PBE+D4 run on Al5InSb6 (P31m, trigonal), (10-10)-oriented surface, 6.5 Å film finished: ionization potential (IP) = 5.04 eV
DFT-PBEsol run on Ba3ZnP2S (P4/mmm), (110) surface, 13.2 Å film finished: ionization potential (IP) = 2.82 eV
RPBE run on ScGeSbTe4 (R3m, rhombohedral), sheet, 1 layer (remark: doubtful) finished: ionization potential (IP) = 4.68 eV
optB88-vdW run on Sc4SeS5, sheet (remark: doubtful) finished: ionization potential (IP) = 6.79 eV
DFT (LDA) run on GeSiO4 (P-421m), (100) surface, 4.3 Å film finished: ionization potential (IP) = 9.03 eV
DFT-PBE run on scrutinyite (plumbic oxide), (100)-oriented surface, 10.1 Å film finished: ionization potential (IP) = 7.72 eV
DFT-PBEsol run on ordered In0.5Al0.5As0.5Sb0.5 (R3m, rhombohedral), (11-20)-oriented surface, 6.6 Å film finished: ionization potential (IP) = 4.89 eV
LAK run on ordered AlP0.4As0.4Sb0.2 (Imm2, orthorhombic), (010)-oriented surface, 8.1 Å film finished: ionization potential (IP) = 5.11 eV
DFT (LDA) run on InAlNSb (R3m, rhombohedral), (11-20)-oriented surface, 7.7 Å film finished: ionization potential (IP) = 4.71 eV
PBE+D3(BJ) run on ordered In0.5Ga0.5Se (R3m, rhombohedral), sheet, 2 layers (remark: doubtful) finished: ionization potential (IP) = 5.74 eV
DFT (LDA) run on zincblende zinc monosulfide, (110)-oriented surface, 9.5 Å film finished: ionization potential (IP) = 6.22 eV; vs experiment: ionisation energy = 7.5 eV ((110) face, photoemission)
DFT-r2SCAN run on InGaO3 (R-3, rhombohedral), (10-11)-oriented surface, 8.6 Å film finished: ionization potential (IP) = 6.72 eV
DFT-PBEsol run on Sn2GeSi (P3m1), (11-20) surface, 6.3 Å film, hydrogen-capped finished: ionization potential (IP) = 5.00 eV
DFT (LDA) run on 6H-cadmium diiodide (P3m1, trigonal), sheet, 4 layers finished: ionization potential (IP) = 6.31 eV
DFT (LDA) run on ordered Si0.5Ge0.25Sn0.25 (R3m, rhombohedral), (11-20)-oriented surface, 4.1 Å film, hydrogen-capped finished: ionization potential (IP) = 5.07 eV
DFT-PBE run on w-BN (P63mc), (10-10) surface, 6.6 Å film finished: ionization potential (IP) = 5.67 eV
DFT-PBEsol run on ordered Ga0.6Al0.4P (R3m, rhombohedral), (11-20)-oriented surface, 5.8 Å film finished: ionization potential (IP) = 5.52 eV
DFT-PBE run on Bi3SbSeSTe4, sheet (remark: doubtful) finished: ionization potential (IP) = 5.04 eV
DFT (LDA) run on ordered Sc0.5Al0.5N (R-3m, rhombohedral), (11-20)-oriented surface, 6.0 Å film finished: ionization potential (IP) = 4.29 eV
r2SCAN+rVV10 run on ordered As2S1.5Se1.5, neutral vacancy on the Se sublattice (V_{Se}) (site 3 of 3) in a sheet, 30-atom cell (remark: doubtful) finished: ionization potential (IP) = 5.43 eV
PBE0@PBE run on ordered Hf0.5Zr0.5O2 (P21/m, monoclinic), (010)-oriented surface, 7.2 Å film finished: ionization potential (IP) = 7.56 eV
HSE06@PBE run on wurtzite magnesium telluride, (10-10)-oriented surface, 12.0 Å film finished: ionization potential (IP) = 6.31 eV
r2SCAN+rVV10 run on tetragonal plumbous oxide, sheet, 1 layer finished: ionization potential (IP) = 4.83 eV
RPBE run on wurtzite aluminium arsenide (P63mc, hexagonal), (10-10)-oriented surface, 13.8 Å film finished: ionization potential (IP) = 5.22 eV; vs experiment: AlAs (F-43m): ionisation energy = 6 eV
DFT-HSE06 run on GeSi2N4 (P21/m), (010) surface, 4.4 Å film finished: ionization potential (IP) = 6.66 eV
DFT (LDA) run on ordered InSe0.5S0.5 (R3m, rhombohedral), sheet, 3 layers (remark: doubtful) finished: ionization potential (IP) = 6.12 eV
rev-vdW-DF2 run on PtSSe (P3m1, trigonal), sheet, 3 layers (remark: doubtful) finished: ionization potential (IP) = 4.65 eV
DFT-r2SCAN run on InSb3Te6, sheet (remark: doubtful) finished: ionization potential (IP) = 4.93 eV
DFT-PBEsol run on Al2GaP2As (Imm2, orthorhombic), (010)-oriented surface, 17.6 Å film finished: ionization potential (IP) = 5.31 eV
DFT-r2SCAN run on ordered Zr0.5Ti0.5O2 (C2/m, monoclinic), (110)-oriented surface, 7.4 Å film finished: ionization potential (IP) = 7.39 eV
optB88-vdW run on Sc5InN6 (C2/m, monoclinic), (100)-oriented surface, 14.3 Å film finished: ionization potential (IP) = 3.75 eV
PBE+D3(BJ) run on diamond-cubic germanium, (001)-oriented surface, 4.3 Å film, hydrogen-capped finished: ionization potential (IP) = 5.38 eV